Within PET-OMAD-S (machine-learned potential), Sc3Ru2Cd (P4/mmm) is found to have an E_f of -0.54 eV/atom.

Within DFT (r2SCAN), RbHgGaF6 (P312) is found to have an effective mass of electrons of 0.77 m₀.

Fe3PbSn2 (P6/mmm) was studied in HSE12s (remark: not the ground state; doubtful; without LO-TO splitting), where its highest Γ-point phonon frequency equals 233 cm^-1.

ordered PtSe1.75S0.25 (P3m1) was studied in r2SCAN+D3(BJ), where its E_f equals -0.45 eV/atom.

Zr4Si4SeS3 (I4mm) was studied in DFT-PBEsol, where its volume per atom equals 17.0 Å³ per atom.

Li3Ti3Ir3Sn2Si (Imm2) was studied in DFT-PBEsol (remark: doubtful), where its static relative permittivity equals 31.2.

AlBP2 (P-4m2) (+0.5% biaxial strain in the (001) plane) was studied in DFT (r2SCAN), where its wavenumber of the lowest-lying optical phonon at the Brillouin zone centre (negative if imaginary) equals 204.1 cm^-1, its average lattice thermal conductivity at 300 K equals 88.82 W/m·K, its lattice thermal conductivity perpendicular to the c axis at 300 K equals 94.56 W/m·K, its c-axis lattice thermal conductivity at 300 K equals 77.35 W/m·K and its average κ_L at 300 K (isotopically pure) equals 90.25 W/m·K.

Within rVV10, lead monoxide (PbO) (Pnma) (-1% biaxial strain in the (100) plane) is found to have a wavenumber of the lowest-lying optical phonon at the Brillouin zone centre (negative if imaginary) of 14.36 cm^-1.

Zr2Ge (I4/mcm) was studied in HISS+SOC, where its incompressibility equals 137 GPa.

Within PBEsol+DMFT, YMnF6 (Fm-3m) is found to have a maximum long-time d-shell magnetic moment in the paramagnetic phase of 3.904 μB and a largest instantaneous d-shell moment m_inst of 3.948 μB.

In3GaTe2Se2 (R3m) was studied in HSE06+D3(BJ), where its effective mass of electrons equals 0.11 m₀.

Within GFN1-xTB (tight binding), B2NP (P-4m2) (at 8 GPa) (remark: without LO-TO splitting) is found to have a highest Γ-point phonon frequency of 936 cm^-1.

CaAl2Ga4 (I4/mmm) (on the lattice of CaMg2Ga4) was studied in r2SCAN+SOC, where its mean density of states in a window of roughly ±0.2 eV centred on E_F equals 0.422 states/eV per atom.

nickel monoboride (NiB) (I4_1/amd) was studied in DFT (r2SCAN) (remark: without LO-TO splitting), where its highest Γ-point phonon frequency equals 783 cm^-1.

Within PET-OMat-S (machine-learned potential), dicobalt nitride (Co2N) (Pnnm) (+1.8% shear strain between [010] and [100]) is found to have a strain-induced change in total energy of 1.515 meV atom⁻¹ and a shear component of the stress tensor of 2.929 GPa.

La2AsTe (R-3m) (+1% biaxial strain in the (11-20) plane) was studied in DFT (LDA), where its wavenumber of the lowest-lying optical phonon at the Brillouin zone centre (negative if imaginary) equals 99.77 cm^-1.

BAl4As5 (I-4) was studied in AM05, where its volume per atom equals 20.8 Å³ per atom.

Within DFT-PBEsol, Ti2Ru3Al (P4/mmm) is found to have an E_f of -0.76 eV/atom.

Within DFT (r2SCAN), Ag3ZrF7 (Cm) (remark: doubtful) is found to have a harmonic average of the effective mass of holes over crystal directions of 7.551 m₀.

MgTiCu2 (Fm-3m) was studied in DFT-PBEsol, where its C44 equals 86.12 GPa, its Voigt-Reuss-Hill Poisson ratio ν_VRH equals 0.283, its longitudinal wave velocity of the polycrystalline aggregate equals 5.713 km/s, its S-wave velocity of the polycrystalline material equals 3.143 km/s and its Debye temperature (elastic) equals 430.8 K.

NiAs-type magnesium selenide (+2% biaxial strain in the (0001) plane) was studied in DFT (r2SCAN), where its computed band gap E_g equals 2.94 eV. As measured, unstrained MgSe (zinc blende, F-43m) has a band gap of 4.05 eV (300 K).

Within HSE12s, MgZn2O3 (I-4m2) (-2.25% biaxial strain in the (110) plane, other dimensions held) is found to have a computed band gap E_g of 3.71 eV. As measured, MgZn2O3 (alloy, P63mc) has a band gap of 3.99 eV (film, optical transmission).

CrGe4 (Im-3m) was studied in DFT-PBEsol, where its E_f equals 0.18 eV/atom.

Within HISS+SOC, LaTi2Ni (P4/mmm) is found to have a mean density of states in a window of roughly ±0.2 eV centred on E_F of 0.899 states/eV per atom.

potassium azide (KN3) (R-3m) was studied in WC, where its effective mass of electrons equals 1.24 m₀.

RaIn2H6 (R3m) was studied in r2SCAN+SOC, where its computed band gap E_g equals 2.52 eV.

Within DFT-PBEsol, Tl4GeBi2S (I-42m) is found to have a mean density of states in a window of roughly ±0.2 eV centred on E_F of 0.243 states/eV per atom.

InBPAs (P3m1) was studied in PET-OMAD-S (machine-learned potential), where its modulus of rigidity (Hill average) equals 43.12 GPa, its Hill Young's modulus E_H equals 109.2 GPa, its C11 equals 121.6 GPa, its C12 equals 42.21 GPa, its C13 equals 44.61 GPa and its C33 equals 216.9 GPa.

Within r2SCAN+SOC, ReRh2 (Cmcm) (-1% biaxial strain in the (010) plane) is found to have a computed band gap E_g of 0.00 eV.

CaMg3Ta2N6 (P1) was studied in DFT (LDA), where its computed smallest direct gap equals 3.044 eV.

Within DFT-PBEsol, Zr4C3P (Pm-3m) is found to have a volume per atom of 14.1 Å³ per atom.

PdGa (P2_13) was studied in DFT-PBEsol, where its volume per atom equals 14.5 Å³ per atom. When it is measured, the volume is 14.68 Å³/atom (295 K, diffraction).